Calculated properties

Compound  Symmetry  Case  Method  Remark  Result  expt.
Ba2InVO6  P4/mmm  -  r²SCAN+rVV10  -  volume 13.5 Å³ per atom  -
ordered W0.5Mo0.5STe  -  nanosheet, in-plane εxx = εyy = +4.8%  HSE06@PBE  -  calculated band gap 1.04 eV  -
Bi2Sb2Se3Te3  Cm  -  PBE+D3(BJ)  -  lattice constant a 15.02 Å; lattice constant b 4.150 Å; lattice constant c 9.394 Å; density 7.291 g/cm³; mean distance to the nearest neighbour 2.831 Å; β of the conventional cell 94.53 °  -
L12 NaPb3  -  -  DFT (r2SCAN)  doubtful  mean Fermi velocity 6.352 10⁵ m/s  -
GeHfO8Zr2  P-4m2  at 4 gigapascals  DFT-PBEsol  -  lattice constant a 3.494 Å; lattice constant c 10.39 Å; density 7.348 g/cm³; mean distance to the nearest neighbour 2.003 Å; shortest distance from Ge to its first shell of neighbours 1.959 Å; longest distance from Ge to its first shell of neighbours 1.959 Å  -
TaW  P3m1  -  DFT-PBE  doubtful: it includes the strain energy of another functional's geometry  energy of formation 0.32 eV per atom  -
SnSi3Ge4  P3m1  -  PET-MAD-S 1.6 (machine-learned potential)  -  volume 23.1 Å³ per atom  -
CoFe  Pm-3m  -  DFT-PBE  -  elastic constant C12 155.1 GPa; elastic constant C44 133.6 GPa; largest spin moment on one atom 2.806 μB; Poisson's ratio (Hill average) 0.290; longitudinal speed of sound in a polycrystal 6.192 km/s; transverse speed of sound in a polycrystal 3.368 km/s  ordered moment = 2.8 μB (for Fe, ordered alloy, approximate, neutron diffraction and magnetization)
Ba2HgH6  I4/mmm  -  AM05  doubtful: it includes the strain energy of another functional's geometry  energy of formation -0.27 eV per atom  -
AlBP2  P3m1  -  PET-OMat-S (machine-learned potential)  -  energy of formation -0.22 eV per atom  -
Li3N  P6/mmm  +0.5% biaxial strain in the (0001) plane  DFT-PBEsol  doubtful  mean electron mass 0.31 electron masses  -
Ni2GeSi  Pmc21  -1.5% biaxial strain in the (001) plane  DFT (LDA)  -  lattice constant a 3.344 Å; lattice constant b 5.495 Å; lattice constant c 5.229 Å; density 7.540 g/cm³; mean distance to the nearest neighbour 2.267 Å; shortest distance from Ni to its first shell of neighbours 2.244 Å  -
In5AlN6  Cm  +1.5% uniaxial strain along [100]  DFT-PBEsol  -  longest distance from N to its first shell of neighbours 2.227 Å; mean transverse strain -0.455 %  -
cubic perovskite KO3Ta  -  under uniaxial strain of -1.5% in the [111] direction  DFT (r2SCAN)  -  lowest optical phonon at the zone centre (negative if imaginary) 30.95 cm⁻¹; mean electronic relative permittivity 4.903; long-wavelength refractive index (mean over directions) 2.214; birefringence (extraordinary less ordinary index) -0.016  unstrained KO3Ta (Pm-3m): electronic permittivity = 4.592; unstrained KO3Ta (cubic, Pm-3m): refractive index = 2.24 (single crystal, at 623 nm)
CoNi3GeSi  P3m1  -  DFT-PBEsol  -  density of states within about 0.2 eV of the Fermi level 0.574 states/eV per atom; Drude plasma energy (mean over directions) 4.641 eV; Drude plasma energy (in the basal plane) 5.257 eV; Drude plasma energy (along c) 3.057 eV; resistivity times mean free path, ρλ (mean over directions) 10.60 10⁻¹⁶ Ω m²; resistivity times mean free path, ρλ (in the basal plane) 8.557 10⁻¹⁶ Ω m²  -
PdNi3Si4  Pm  -  PET-OMat-S (machine-learned potential)  -  lowest optical phonon at the zone centre (negative if imaginary) 125.4 cm⁻¹  -
S  P3221  -  rev-vdW-DF2  -  volume 23.4 Å³ per atom  S (Fddd): volume = 25.78 Å³/atom (diffraction)
ordered Cd0.5Zn0.5Se0.5Te0.5  Pm  (001) biaxial strain, ε = -2%  PET-MAD-S 1.6+D3(BJ) (machine-learned potential)  -  volume 27.4 Å³ per atom  -
Al4NP3  Amm2  -  PBEsol+D3(BJ)  -  volume 17.2 Å³ per atom  -
rock-salt MgO  -  at 10 gigapascals  DFT-PBEsol  -  lattice constant a 4.133 Å; density 3.792 g/cm³; mean distance to the nearest neighbour 2.067 Å; shortest distance from Mg to its first shell of neighbours 2.067 Å; longest distance from Mg to its first shell of neighbours 2.067 Å; change in volume -5.368 %  MgO (Fm-3m) at ambient pressure: a = 4.213 Å (bulk); MgO (periclase, Fm-3m) at ambient pressure: density = 3.57 g/cm³ (ceramic, 298 K)
ordered W0.5Mo0.5O3  -  nanosheet, uniaxial Δa/a0 = +1.2%, with a the shortest lattice vector  DFT-PBEsol  doubtful  electron affinity 7.01 eV  -
Ag3Pd3Sn2  Pmm2  (001) biaxial strain, ε = +1%  DFT-PBE  -  density of states within about 0.2 eV of the Fermi level 0.393 states/eV per atom; mean in-plane stress, positive in tension 1.120 GPa  -
ClInO  -  nanosheet  PBE+D3(BJ)  -  electron affinity 5.13 eV  -
SnSiO4  C2  +3% biaxial strain in the (010) plane  DFT (LDA)  -  longest distance from Sn to its first shell of neighbours 1.932 Å; strain normal to the (010) plane -1.871 %  -